| crystal | space group | case | theory | result | experiment |
|---|---|---|---|---|---|
| FeNiAs$_4$ | P2/m, monoclinic | - | r²SCAN | bulk modulus 127 GPa | - |
| Ba2Ir3O9 | I23 | - | r²SCAN | bulk modulus 86 GPa | - |
| β-Ba$_2$TiO$_4$ | - | - | r²SCAN | hole self-trapping energy 0.72 eV; depth of the self-trapped hole's level 2.04 eV | - |
| Ti$_5$VRh$_6$(112) slab | Immm, orthorhombic | - | LDA | work function 4.49 eV | - |
| ZrSb | P63/mmc | - | r²SCAN | volume 25.0 Å³/atom | - |
| shandite Co$_3$InSnS$_2$ | - | - | r²SCAN | density 7.32 g/cm³; energy above competing phases 34 meV/atom; cohesive energy 4.01 eV/atom | - |
| HfTiO4 | P2/c | - | r2SCAN+rVV10 | formation energy -3.61 eV/atom | HfTiO4 (orthorhombic alpha-PbO2 type, disordered, Pbcn): formation enthalpy -2034 kJ/mol (powder, 298 K, oxide-melt solution calorimetry with tabulated oxide enthalpies) |
| CaCu$_4$Ga$_2$ | I4/mmm, tetragonal | - | r²SCAN | formation energy -0.18 eV/atom | - |
| AgZn$_2$InTe$_4$(102) slab | I$\bar{4}$2m, tetragonal | - | r²SCAN | ionization potential 5.35 eV | - |
| KLiTe | P4/nmm | - | HSEsol | computed band gap 3.30 eV | - |
| AgHgVO$_4$ | C2, monoclinic | - | HSE | computed least direct gap 3.23 eV; computed band gap with spin-orbit coupling 2.76 eV | - |
| Hg$_2$Mo$_2$TeO$_9$ | P2$_1$/c, monoclinic | - | r2SCAN+rVV10 | bulk modulus 55 GPa | - |
| MgGa$_2$SnN$_4$(010) slab | Pc, monoclinic | - | DD-RSH-CAM, as a correction to r2SCAN+rVV10 | ionisation energy by DD-RSH-CAM at the most stable face 6.18 eV; electron affinity by DD-RSH-CAM 3.17 eV | - |
| GdPdZn | P$\bar{6}$2m, hexagonal | - | r2SCAN+rVV10 | surface energy of the lowest termination of the easiest face 1.39 J/m² | - |
| Lu$_6$TaBi$_2$ | P$\bar{6}$2m, hexagonal | - | r²SCAN | energy of the cheapest swap of two unlike atoms 1.58 eV | - |
| Ca$_{12}$Fe$_8$Zr$_8$Si$_3$CO$_{48}$ | I$\bar{4}$, tetragonal | - | r2SCAN+U | magnetic moment 0.00 μB/atom | - |
| Ir$_2$NbAl(001) slab | P4/mmm, tetragonal | - | r²SCAN | surface energy 2.76 J/m2 | - |
| Mg$_2$CoIr$_5$B$_2$ | P4/mbm, tetragonal | - | r²SCAN | volume 12.8 Å³/atom | - |
| Fe$_5$Ge(11$\bar{2}$0) slab | P$\bar{3}$m1, trigonal | - | r²SCAN | surface energy 2.03 J/m2 | - |
| BiInO$_2$ | Imma, orthorhombic | - | r2SCAN+rVV10 | formation energy -1.15 eV/atom | - |
| TaB(112) slab | I4$_1$/amd, tetragonal | - | r²SCAN | surface energy 3.22 J/m2 | - |
| Mg$_3$RuO$_6$(3$\bar{2}$$\bar{1}$2) slab | R$\bar{3}$, rhombohedral | - | r²SCAN | surface energy 1.09 J/m2 | - |
| cubic hafnium gold nitride (Hf3AuN) | Pm-3m, cubic | - | r²SCAN | energy of the cheapest swap of two unlike atoms 2.90 eV | - |
| La$_5$In$_2$Ge | I4/mcm, tetragonal | - | r²SCAN | largest atomic moment 0.22 μB; magnetisation 0.06 T; size of the spin polarisation at Fermi level 43 %; lead of parallel spins over the best other order 9 meV per magnetic atom | - |
| Co$_{13}$Pt$_2$ | P$\bar{1}$, triclinic | - | r²SCAN | formation energy -0.02 eV/atom | - |
| Pt2Mo-type MoNi$_2$ | - | - | r²SCAN | formation energy -0.04 eV/atom | - |
| InSbTe$_3$ | P2$_1$/m, monoclinic | - | r2SCAN+rVV10 | formation energy -0.23 eV/atom | - |
| ZnIn$_2$SnO$_6$ | R3, rhombohedral | - | r²SCAN | density 7.02 g/cm³; energy above competing phases 40 meV/atom; cohesive energy 4.43 eV/atom | - |
| Ti$_3$SnC$_2$ MAX phase(20$\bar{2}$1) slab | - | - | r²SCAN | surface energy 1.94 J/m2 | - |
| La2Ir2O7 | Fd-3m | (331) surface | GGA-PBEsol | surface energy 1.17 J/m2 | - |
| Zr$_6$O$_2$N | Pnnm, orthorhombic | neutral oxygen vacancy (V$_{O}$) | r²SCAN | energy of a vacancy of the most electronegative element 5.81 eV; change of the net moment by a vacancy 0.00 μB | - |
| Ag2HgSI2 | Cmc21 | - | HSE06+D3 | computed least direct gap 2.39 eV; computed band gap with spin-orbit coupling 2.24 eV; density 6.51 g/cm³; energy above competing phases 4 meV/atom | Ag2HgSI2 (orthorhombic): density 6.35 g/cm³ (X-ray density) |